Computed values

Calculations on hexagonal SrNbB4 (P6/mmm) (spin-unpolarized) with r2SCAN yield a ρ of 5.54 g/cm3, a crystal binding energy relative to isolated atoms of 5.93 eV/atom and a DOS(EF) of 0.30 per eV per atom.

Calculations on hexagonal cesium hexafluorozirconate (P6_3mc) with an optimally tuned hybrid with spin-orbit coupling yield a theoretical bandgap energy of 12.30 eV.

With r2SCAN, we obtain for cubic EuTl3 (Pm-3m) a ρ of 11.13 g/cm3, a ΔE vs. competing phases of -13 meV atom⁻¹, a crystal binding energy relative to isolated atoms of 2.45 eV/atom and a DOS(EF) of 0.64 per eV per atom.

With r2SCAN+rVV10, we obtain for monoclinic CsGaS3 (P2_1/c) a theoretical bandgap energy of 2.85 eV. In the lab, it shows an optical gap of 2.78 eV (at an unstated temperature, by diffuse reflectance spectroscopy, on a powder).

With r2SCAN+rVV10, we obtain for Rb2PoBr6 (C2/m) (no spin) a formation enthalpy of -1.26 eV/atom.

With r2SCAN+U, we obtain for trigonal VReCl6 (P-31m) a formation enthalpy of -1.16 eV/atom.

With HSE06, we obtain for MgTiF6 (Fm-3m) a formation enthalpy of -3.67 eV/atom.

Calculations on monoclinic YBi3Fe4O12 (Pm) with r2SCAN+U yield a ρ of 7.92 g/cm3 and a ΔE vs. competing phases of 19 meV atom⁻¹.